[DFT-PBEsol] Rb2WTlF6 [Fm-3m]: density = 5.575 g/cm³, mean distance to the nearest neighbour = 2.338 Å, lattice constant a = 9.291 Å, mean distance from the W site to its 6 nearest neighbours = 2.022 Å
[HSE06@PBE] Ga4Se3S [P3m1], -2% (0001) biaxial strain: calculated smallest direct gap = 2.156 eV
[DFT-PBE] NbTiSi4 [F222]: formation energy = -0.6 eV/atom
[PBE+D3(BJ)] rhombohedral Sb2Se3 [R-3m]: volume = 26 Å³/atom; vs experimental value: Sb2Se3 (Pnma): volume 27.09 Å³/atom (diffraction)
[DFT-PBEsol] Zn2SSe [P-4m2]: calculated smallest direct gap = 1.555 eV
[DFT-r2SCAN] In2Ga2AlP5 [R3m], -3.6% (0001) biaxial strain, out-of-plane dimension fixed: mean electron effective mass = 0.36 m_e
[DFT-PBE] TiSi2O6 [C2], at p = 10 GPa: volume = 12 Å³/atom
[PET-MAD-S 1.6 (machine-learned potential)] TiMoN [I-4m2], [001] axis strained uniaxially by +1%: volume = 12 Å³/atom
[DFT-PBEsol] FeCo [P-6m2], lattice parameters set to TiCo values: mean distance to the nearest neighbour = 2.486 Å, mean distance from the Fe site to its 6 nearest neighbours = 2.486 Å
[DFT-PBEsol] zinc-blende GaSb [F-43m]: formation energy = -0.1 eV/atom; vs experimental value: formation enthalpy -41.8 kJ/mol, or -0.217 eV/atom (298 K)
[vdW-DF-cx] NaAg2 [Fd-3m]: lowest optical phonon at the zone centre (negative if imaginary) = 48.25 cm⁻¹
[PBE+U] Sr2VFeO5 [Fmm2]: volume = 14 Å³/atom
[DFT-PBEsol] Ba2Zr6BCl17 [I4/m], at 1.5 GPa: change in volume = -6.473 %
[r²SCAN+D4] In4Se3S [P3m1]: hole mass (harmonic mean over directions) = 0.214 m_e
[SCAN] MgZn2O3 [P3m1], -1% (0001) biaxial strain: calculated band gap = 1.7 eV; vs experimental value: MgZn2O3 (alloy, P63mc): band gap 3.99 eV (film, optical transmission)
[PBE+D3(BJ)] TaMoS3Se [P3m1], +1% biaxial strain in the (0001) plane: density of states within about 0.2 eV of the Fermi level = 0.424 states/eV per atom, energy relative to the unstrained cell = 2.691 meV/atom, mean in-plane stress, positive in tension = 2.461 GPa